Computed values

Crystal	Symmetry	Method	Remark	ω_max(Γ) [1/cm]	observed
Mg₂InCr₃S₈	R3̄m, #166	r2SCAN	without LO-TO splitting	382	-
Ba2V2O7	P-1	r2SCAN	without LO-TO splitting	942	-
Ba₄Ga₆O₁₂S	I4̄3m, #217	r2SCAN	without LO-TO splitting	826	-
BaSrS2	R-3m	r2SCAN+rVV10	without LO-TO splitting	242	-
alpha-NaNH2	Fddd	r2SCAN	without LO-TO splitting	3457	highest zone-centre phonon 3258 cm⁻¹ (powder, 295 K, Raman spectroscopy)
PtSbS	P2₁3, #198	r2SCAN	without LO-TO splitting	278	-
La2SiO4(CN2)	P21/c	r2SCAN	without LO-TO splitting	2068	-
CaAs₂	P2₁/m, #11	r2SCAN	without LO-TO splitting	256	-